| Crystal | Symmetry | System | experiment | Functional | Result |
|---|---|---|---|---|---|
| Co1 Ni1 Si4 | P4/mmm, No. 123 | - | - | DFT (PBE) | unit cell dimension a 3.807 Å; lattice parameter c 5.378 Å |
| Al2InGaTeSe3 | - | Sn substituting for Al (next to 1 Ga and 3 Se) in a sheet, 1 in 8 | - | DFT (LDA) | unit cell dimension a 3.874 Å; b-axis lattice constant 6.664 Å; thickness excluding van der Waals radii 5.164 Å; average nearest-neighbor distance at the 4-coordinate dopant site 2.677 Å; relative change in area per atom 1.258 % |
| ordered Si0.5Ge0.5 | R-3m, No. 166 | Mg dopant on a Ge site, 1/14 substitution | - | DFT (r2SCAN) | unit cell dimension a 3.918 Å; lattice parameter c 19.57 Å; average nearest-neighbor distance at the 4-coordinate dopant site 2.550 Å; relative change in volume per atom 1.390 % |
| La2AuCuAl6 | P4mm | - | - | DFT (PBEsol) | unit cell dimension a 4.307 Å; lattice parameter c 10.69 Å; mass density 5.863 g/cm³; average distance from each atom to its closest neighbor 2.618 Å; average nearest-neighbor distance around Cu (CN = 5) 2.447 Å |
| W3Mo2 | Fmmm | - | - | DFT (r2SCAN) | unit cell dimension a 3.160 Å; b-axis lattice constant 4.485 Å; lattice parameter c 22.31 Å |
| Co1 Ge2 Ni1 | Pmc21, No. 26 | - | - | DFT (LDA) | unit cell dimension a 3.338 Å; b-axis lattice constant 5.794 Å; lattice parameter c 5.190 Å |
| zinc-blende CdTe | F-43m | Sb substituting for Te, 1 in 16 | - | DFT (PBE) | unit cell dimension a 6.589 Å; average nearest-neighbor distance at the 4-coordinate dopant site 2.778 Å; relative change in volume per atom -0.238 % |
| AcN | P63mc | La substituting for Ac, 1 in 18 | - | DFT (r2SCAN) | unit cell dimension a 4.279 Å; lattice parameter c 6.250 Å; average nearest-neighbor distance at the 4-coordinate dopant site 2.462 Å; relative change in volume per atom -0.696 % |
| ordered Ge1.5Si1.5N4 | Cc, No. 9 | S dopant on a N site (site 4 of 8), 1/16 substitution | - | DFT (PBE) | unit cell dimension a 8.282 Å; b-axis lattice constant 14.37 Å; lattice parameter c 5.847 Å; average nearest-neighbor distance at the 3-coordinate dopant site 2.207 Å; relative change in volume per atom 6.143 % |
| SnGe9 | Cm | - | - | DFT (PBEsol) | unit cell dimension a 7.065 Å; b-axis lattice constant 4.080 Å; lattice parameter c 16.83 Å |
| HfNbN2 | P-6m2 | Ta substituting for Nb, 11.1% Ta | - | DFT (PBE) | unit cell dimension a 3.050 Å; lattice parameter c 5.549 Å; average nearest-neighbor distance at the 6-coordinate dopant site 2.206 Å; relative change in volume per atom -0.018 % |
| ordered PbS0.5Se0.5 | P4/nmm, No. 129 | P dopant on a S site, 25% P substitution | - | DFT (r2SCAN) | unit cell dimension a 4.274 Å; lattice parameter c 12.17 Å; average nearest-neighbor distance at the 6-coordinate dopant site 2.993 Å; relative change in volume per atom -1.146 % |
| NiTe (nickel(II) telluride) | R-3m, No. 166 | - | NiTe (imgreite, P63/mmc): density 8.47 g/cm³ (calculated from X-ray cell) | PBE+D3(BJ) | unit cell dimension a 3.799 Å; lattice parameter c 19.47 Å; mass density 7.627 g/cm³; average distance from each atom to its closest neighbor 2.476 Å; mean layer spacing 6.491 Å |
| CoAuSe4 | P21/c | - | - | DFT (PBE) | unit cell dimension a 6.516 Å; b-axis lattice constant 6.001 Å; lattice parameter c 6.040 Å; mass density 8.053 g/cm³; average distance from each atom to its closest neighbor 2.451 Å; β (conventional cell) 93.17 ° |
| Al1 Ga2 In1 O6 | Cm, No. 8 | - | - | DFT (PBE) | unit cell dimension a 12.59 Å; b-axis lattice constant 3.130 Å; lattice parameter c 5.985 Å |
| wurtzite copper iodide | - | Zn dopant on a Cu site, 1/18 substitution | - | DFT (PBEsol) | unit cell dimension a 4.216 Å; lattice parameter c 6.950 Å; average nearest-neighbor distance at the 4-coordinate dopant site 2.806 Å; relative change in volume per atom 1.827 % |
| InGaTe2 | R-3m | - | - | DFT (r2SCAN) | unit cell dimension a 4.273 Å; lattice parameter c 21.08 Å |
| Mo1 Si8 Ti3 | Imm2, No. 44 | - | - | DFT (PBE) | unit cell dimension a 3.526 Å; b-axis lattice constant 7.159 Å; lattice parameter c 13.57 Å |
| SnSi4C5 | I-4m2 | - | - | DFT (PBE) | unit cell dimension a 3.187 Å; lattice parameter c 22.70 Å; mass density 4.192 g/cm³; average distance from each atom to its closest neighbor 1.934 Å; average nearest-neighbor distance around Sn (CN = 4) 2.135 Å |
| ferroelectric lithium tantalate | R3c, No. 161 | Pb dopant on a Li site, 1/8 substitution | - | DFT (PBEsol) | unit cell dimension a 5.295 Å; lattice parameter c 13.76 Å; average nearest-neighbor distance at the 6-coordinate dopant site 2.514 Å; relative change in volume per atom 5.852 % |
| LaPt2Si2 | P4/nmm | - | a = 4.291, c = 9.836 Å (polycrystal, 295 K, powder X-ray diffraction) | DFT (PBE) | unit cell dimension a 4.330 Å; lattice parameter c 9.906 Å; mass density 10.46 g/cm³; average distance from each atom to its closest neighbor 2.635 Å; shortest nearest-neighbor distance 2.470 Å |
| C14 SrMg2 | - | - | a = 6.426, c = 10.473 Å (C14) | DFT (PBEsol) | unit cell dimension a 6.416 Å; lattice parameter c 10.24 Å; mass density 2.477 g/cm³; average distance from each atom to its closest neighbor 3.336 Å; shortest nearest-neighbor distance 3.165 Å |
| TiPd4Te6Se4 | P3m1 | I substituting for Te (site 1 of 6), 5.56% I | - | PBE+D3(BJ) | unit cell dimension a 3.872 Å; lattice parameter c 26.12 Å; average nearest-neighbor distance at the 3-coordinate dopant site 2.779 Å; relative change in volume per atom 0.660 % |
| Co1 Fe2 Ni2 | Cm, No. 8 | Mn dopant on a Fe site (next to 2 Co, 4 Fe and 6 Ni), 16.7% Mn substitution | - | DFT (PBE) | unit cell dimension a 8.368 Å; b-axis lattice constant 2.519 Å; lattice parameter c 6.214 Å; average nearest-neighbor distance at the 12-coordinate dopant site 2.554 Å; relative change in volume per atom 0.774 % |
| Al3 B5 N8 | Cm, No. 8 | Zn dopant on an Al site (site 1 of 3), 1/6 substitution | - | DFT (r2SCAN) | unit cell dimension a 18.44 Å; b-axis lattice constant 2.751 Å; lattice parameter c 4.795 Å; average nearest-neighbor distance at the 4-coordinate dopant site 1.896 Å; relative change in volume per atom 0.236 % |
| ordered Cd0.6Zn0.4S | Cm, No. 8 | - | - | DFT (PBE) | unit cell dimension a 13.40 Å; b-axis lattice constant 4.031 Å; lattice parameter c 9.952 Å; mass density 4.440 g/cm³; average distance from each atom to its closest neighbor 2.440 Å; β (conventional cell) 119.0 ° |
| Cd4 Hg2 S1 Se5 | P3m1, No. 156 | Te dopant on a Se site (site 5 of 5), 1/15 substitution | - | DFT (r2SCAN) | unit cell dimension a 4.342 Å; lattice parameter c 21.25 Å; average nearest-neighbor distance at the 4-coordinate dopant site 2.799 Å; relative change in volume per atom 1.074 % |
| alpha-quartz silicon dioxide | P3121, No. 152 | - | a = 4.92, c = 5.403 Å (alpha-quartz, powder XRD) | DFT (PBE) | unit cell dimension a 5.029 Å; lattice parameter c 5.518 Å |
| In1 O4 Sc1 Zn1 | R3m, No. 160 | - | - | DFT (PBEsol) | unit cell dimension a 3.401 Å; lattice parameter c 26.43 Å |
| alpha-tellurium dioxide | P41212, No. 92 | - | a = 4.79 Å (α (paratellurite), single crystal) | DFT (PBE) | unit cell dimension a 4.976 Å; lattice parameter c 7.628 Å |
| As2 Ga1 K2 Na1 | C2/c, No. 15 | - | - | DFT (r2SCAN) | unit cell dimension a 9.397 Å; b-axis lattice constant 14.81 Å; lattice parameter c 6.578 Å |
| LiC | Immm | P substituting for C, 1 in 16 | - | DFT (PBEsol) | unit cell dimension a 3.586 Å; b-axis lattice constant 4.881 Å; lattice parameter c 5.370 Å; avg. dopant–NN distance 1.629 Å; relative change in volume per atom 3.100 % |